First-principles data

GGA-PBEsol predicts that CrB-type manganese monoboride (under biaxial strain of +1.6% in the (010) plane, other dimensions fixed) has a net magnetic moment of 0.9 μB/atom. Experimentally, unstrained MnB (Cmcm) has a saturation moment per atom of 0.77 μB (10 K, vibrating-sample magnetometry).
HSE gives CoIn$_{2}$SiO$_{6}$ (space group R3) (keeping the CoIn$_{2}$GeO$_{6}$ lattice) a net magnetic moment of 0.3 μB/atom.
LDA gives Ce$_{4}$Pt$_{3}$Au (space group Pmm2) a net magnetic moment of 0.2 μB/atom.
TPSS gives Sc$_{4}$IrCo (space group P4/mmm) a net magnetic moment of 0.1 μB/atom.